Computed values

Ge2SnSiO8 in P1 | DFT-PBEsol | mass per unit volume 3.201 g/cc | nearest-neighbor distance averaged over all atoms 1.716 Å | lattice constant a 5.167 Å | unit-cell parameter b 6.886 Å | c-axis lattice parameter 7.074 Å | average bond length from Si to its 4 closest atoms 1.633 Å
HfZr2S6 in P-3m1, (11-20)-oriented surface, 4.7 Å thick | DFT-PBE (remark: doubtful: it includes the strain energy of another functional's geometry) | E_surf -0.05 J/m^2
Pt3TeSSe4 in Cm | DFT-PBEsol | lattice constant a 11.85 Å | unit-cell parameter b 3.780 Å | c-axis lattice parameter 8.193 Å
PdTeSe in P3m1, neutral missing Te atom (v_Te), 27-atom supercell, referenced to the pure elements | DFT-PBE (remark: doubtful: it includes the strain energy of another functional's geometry) | energy of formation 1.29 eV
Na2HgO2 in I4/mmm, (110)-oriented surface, 4.9 Å thick | HSE06@PBE | calculated Eg (direct) 3.550 eV
AuLiGa in F-43m, (110)-oriented surface, 14.9 Å thick | DFT-PBEsol | E_surf 0.70 J/m^2
Si2CGe in P-4m2, Ga at the Si position (Ga_Si), 6.25% Ga doping | DFT-PBE | c-axis lattice parameter 5.270 Å | ⟨d⟩ from the doped site to its 2 NNs 2.140 Å | change in average atomic volume -0.460 %
ordered Sc0.5Al0.5N, thin film exposing the (11-20) face, approx. thickness: 9 Å, orientation: {110} (parent cubic basis), substitution: In for outermost Al | DFT-PBEsol | VBM depth below vacuum 3.82 eV
δ-WN in P-6m2, Sb substituting for W, 25% Sb | DFT (r2SCAN) | electronic density of states near the Fermi level (within about 0.4 eV) 0.341 states/eV per atom
V2MoO8 in Cm, sheet, 2 layers | rVV10 | harmonic mean of the directional hole effective masses 8.184 mₑ
wurtzite GaN in P63mc | DFT-PBE | V/N 11.8 Å3/atom [lab value: volume 11.52 Å³/atom (diffraction)]
InAl4P3As2 in R3m, (11-20) surface, 8.0 Å film | DFT-PBE | VBM depth below vacuum 5.50 eV
InGaAl2O6 in R3, neutral antisite Al on the In sublattice (Al_In), 40-site supercell | DFT-PBEsol | average outward displacement of the defect's nearest neighbors -0.161 Å | maximum change in position of a host atom 0.217 Å
ZrSSe in P3m1, 2D slab, 2 layers thick | PBE+D3(BJ) | effective mass of electrons 0.42 mₑ
Sr2TiFeO6 in P4/mmm | DFT-PBEsol | lattice constant a 3.861 Å | c-axis lattice parameter 7.588 Å
Ag3Al in Pmmn, (100)-oriented surface, 4.6 Å thick | DFT (LDA) (remark: doubtful) | electron work function 4.58 eV
Zr2InC MAX phase in P63/mmc | DFT (r2SCAN) | electronic density of states near the Fermi level (within about 0.2 eV) 0.256 states/eV per atom
ordered Si0.5Ge0.5 in Imm2, Bi at the Ge position (Bi_Ge), 1/16 substitution | MACE-MPA-0 (machine-learned potential) | substitutional energy 0.80 eV
NaH6TeO6F in R3, neutral interstitial H (H_i), 30-atom supercell, referenced to the pure elements | PBE+D4 (remark: doubtful: it includes the strain energy of another functional's geometry) | energy of formation -0.63 eV
ordered In0.5Ga0.5Se in Cm, 2D slab, 1 ML | HSE06@PBE (remark: doubtful) | VBM depth below vacuum 6.32 eV
Hg3Zn2SeTe4 in R3m | Stillinger-Weber (force field) (remark: without LO-TO splitting) | highest-frequency Γ mode without LO–TO splitting 289 cm^-1
Cu3Al4 in C2/m, (100)-oriented surface, 8.8 Å thick | DFT (r2SCAN) | E_surf 1.09 J/m^2
LaBC in I4mm, neutral C vacancy, 24-atom cell, from the pure elements | DFT-PBEsol | energy of formation 0.31 eV
ZrSnSe4 in P2/m, sheet, 1 layer | DFT (LDA) | electron work function 5.98 eV
MgCdZnTe3 in P63mc | DFT-PBEsol | V/N 31.8 Å3/atom
YScInN3 in Amm2 | DFT (r2SCAN) | effective mass of electrons 0.33 mₑ
Co2Cu in I4/mmm, (110)-oriented surface, 3.6 Å thick | DFT-PBE | net magnetic moment μ 1.23 μB/atom
K4BePAs in R3m, neutral antisite Be on the P sublattice (Be_P), 28-site supercell | DFT-PBE (remark: doubtful) | net spin magnetization integrated over the cell 3 μB | maximum local spin moment 0.400 μB
rock salt CsCl, (001)-oriented surface, 3.5 Å thick | DFT-PBE | E_surf 0.10 J/m^2
CaC2 in I4/mmm, neutral missing C atom (v_C), 48-site supercell | DFT-PBEsol (remark: doubtful: the moment doesn't fit the electron count, so bands are partly filled on this k-mesh) | net spin magnetization integrated over the cell 2.148 μB | maximum local spin moment 1.446 μB
zinc-blende GaAs in F-43m, (110) surface, 16.3 Å film | DFT (LDA) | VBM depth below vacuum 5.06 eV [lab value: ionisation energy 5.4 eV (single crystal, (110) face, cleaved surface, photoelectric yield spectra)]
Bi2Te3 in R-3m | MACE-MPA-0+D3(BJ) (machine-learned potential) | V/N 33.9 Å3/atom [lab value: volume 33.87 Å³/atom (diffraction)]